{"compound": "C₂SiN₄", "space_group": "#9", "method": "HSE06@PBE", "remark": "doubtful: the k-points may have missed a band edge, or a crossing of bands", "calculated band gap [eV]": 2.93}
{"compound": "B-tantala", "expt.": "Ta2O5 (phase not stated): band gap = 4.1 eV (approximate value)", "method": "HSE06@PBE", "calculated band gap [eV]": 4.88}
{"compound": "Cs₆OCl₄", "space_group": "#167", "system": "+1% biaxial strain parallel to (0001)", "method": "HSE06@PBE", "calculated band gap [eV]": 3.30}
{"compound": "Al₆GaN₇", "space_group": "#160", "system": "+0.5% biaxial strain parallel to (0001)", "method": "GGA-PBEsol", "calculated band gap [eV]": 2.78}
{"compound": "Sn₂AgPt", "space_group": "#164", "system": "with the lattice vectors of PtCuSn₂", "method": "optB86b-vdW", "calculated band gap [eV]": 0.00}
{"compound": "Ge2N2O", "space_group": "Cmc21", "method": "r2SCANh", "calculated band gap [eV]": 4.21}
{"compound": "PdNiGe", "space_group": "P63/mmc", "method": "GGA-PBE", "calculated band gap [eV]": 0.00}
{"compound": "In₆Se₇", "space_group": "#11", "system": "at 0.5 GPa", "expt.": "In6Se7 (P21/m) at ambient pressure: band gap = 0.73 eV (300 K, microtransmittance)", "method": "GGA-PBEsol", "calculated band gap [eV]": 0.00}
{"compound": "AlGaN₂", "space_group": "#156", "system": "-3% biaxial strain parallel to (0001)", "method": "HSE06@PBE", "calculated band gap [eV]": 3.96}
{"compound": "SnSiO₄", "space_group": "#164", "method": "HSE", "calculated band gap [eV]": 3.57}
{"compound": "MnCoPt3Pd3", "space_group": "P-4m2", "method": "GGA-PBE", "calculated band gap [eV]": 0.00}
{"compound": "wurtzite boron phosphide", "system": "+0.5% biaxial strain parallel to (0001)", "expt.": "unstrained BP (F-43m): band gap = 2.0 eV (298 K)", "method": "RPBE", "calculated band gap [eV]": 1.15}
{"compound": "WMoSeTe3", "space_group": "P3m1", "method": "GW (G₀W₀@PBEsol)", "calculated band gap [eV]": 0.99}
{"compound": "tetragonal PTO", "space_group": "#99", "system": "+1% biaxial strain parallel to (001)", "method": "GGA-PBEsol", "calculated band gap [eV]": 1.64}
{"compound": "CaKCO₃F", "space_group": "#187", "system": "-2% biaxial strain parallel to (0001)", "method": "GGA-PBEsol", "calculated band gap [eV]": 4.40}
{"compound": "Al₂InPAs₂", "space_group": "#119", "system": "at 1 GPa", "method": "HSE06@PBE", "calculated band gap [eV]": 2.03}
{"compound": "trigonal selenium", "system": "uniaxial [112̄0] strain of -2.25%", "expt.": "unstrained Se (hexagonal, P3121): band gap = 1.77 eV", "method": "PBE+D3(BJ)", "calculated band gap [eV]": 0.38}
{"compound": "PbTiCa₂O₆", "space_group": "#123", "method": "r²SCAN", "calculated band gap [eV]": 1.90}
{"compound": "MnZn", "space_group": "Pm-3m", "system": "+2% biaxial strain in the (110) plane, other dimensions held", "method": "r²SCAN", "calculated band gap [eV]": 0.00}
{"compound": "ZrHfGe₂O₈", "space_group": "#3", "method": "r²SCAN", "calculated band gap [eV]": 3.79}
{"compound": "willemite-II silicon nitride", "space_group": "#220", "system": "at 2 GPa", "expt.": "Si3N4 (amorphous) at ambient pressure: band gap = 5.0 eV (298 K)", "method": "PBE0@PBE", "calculated band gap [eV]": 6.25}
{"compound": "NbAl₂MgO₆", "space_group": "#155", "method": "DFT-LDA", "calculated band gap [eV]": 0.00}
{"compound": "Al₂AsSb", "space_group": "#31", "system": "uniaxial [010] strain of -1.5%", "method": "HSE", "calculated band gap [eV]": 1.55}
{"compound": "NiAuCo2In2", "space_group": "P3m1", "method": "rSCAN", "calculated band gap [eV]": 0.00}
{"compound": "TiO2", "space_group": "P42/mnm", "system": "on the lattice of GeO2", "expt.": "unstrained TiO2 (rutile, P42/mnm): band gap = 3.0 eV (bulk)", "method": "GLLB-SC", "calculated band gap [eV]": 4.13}
{"compound": "Sr3AsSb", "space_group": "Pm-3m", "system": "at 2 GPa", "method": "GW (G₀W₀@PBE)", "calculated band gap [eV]": 0.78}
{"compound": "HgF (mercurous fluoride)", "space_group": "#216", "method": "r²SCAN", "calculated band gap [eV]": 0.00}
{"compound": "Sn₃ZrSe₈", "space_group": "#164", "system": "+0.75% biaxial strain parallel to (0001)", "method": "DFT-LDA", "calculated band gap [eV]": 0.16}
{"compound": "TiZrHf₂O₈", "space_group": "#25", "system": "at 1.5 GPa", "method": "rSCAN", "calculated band gap [eV]": 3.07}
{"compound": "Zn3SSeTe", "space_group": "P3m1", "system": "-1.5% biaxial strain in the (0001) plane", "method": "PBEsol+D3", "calculated band gap [eV]": 0.21}
{"compound": "2H-WSe2", "space_group": "P63/mmc", "expt.": "band gap = 1.2 eV (layer-type)", "method": "GW (G₀W₀@PBE)", "remark": "doubtful", "calculated band gap [eV]": 1.11}
{"compound": "Ag2Cu2OS", "space_group": "Cmm2", "system": "-3% uniaxial strain along [100]", "method": "GGA-PBE", "calculated band gap [eV]": 0.52}